Within DFT-PBEsol, AlPS4 (space group I-4) is found to have a harmonic average of the effective mass of holes over crystal directions of 0.888 m_e, a Voigt–Reuss–Hill shear modulus of 16.39 GPa, a Young's modulus (Voigt–Reuss–Hill average) of 40.19 GPa, an elastic stiffness coefficient c11 of 45.97 GPa and an elastic stiffness coefficient c12 of 1.11 GPa. hexagonal potassium tin phosphide (KSnP) (space group P6_3mc) was studied in rSCAN, where its harmonic average of the effective mass of holes over crystal directions equals 0.453 m_e. antiperovskite potassium auride oxide was studied in DFT-PBE (remark: doubtful), where its harmonic average of the effective mass of holes over crystal directions equals 2.261 m_e. pyrite-type magnesium ditelluride was studied in BLYP (remark: doubtful), where its harmonic average of the effective mass of holes over crystal directions equals 0.562 m_e. Within DFT-r2SCAN, rhombohedral potassium azide (space group R-3m) is found to have a harmonic average of the effective mass of holes over crystal directions of 2.339 m_e. wurtzite zinc sulphide (-2% biaxial strain parallel to (0001)) was studied in DFT-PBE, where its harmonic average of the effective mass of holes over crystal directions equals 0.449 m_e. Experiment gives unstrained ZnS (P63mc) a hole mass of 1.4 m_e (along c, top). Al2BP3 (space group I-4m2) was studied in optB86b-vdW, where its harmonic average of the effective mass of holes over crystal directions equals 0.342 m_e. trigonal lanthanum oxyselenide (space group P-3m1) (+2.25% axial strain along [0001] at fixed cross-section) was studied in DFT-PBEsol, where its harmonic average of the effective mass of holes over crystal directions equals 0.900 m_e, its strain energy per atom equals 4.918 meV per atom and its applied uniaxial stress (σ > 0 for tension) equals 3.596 GPa.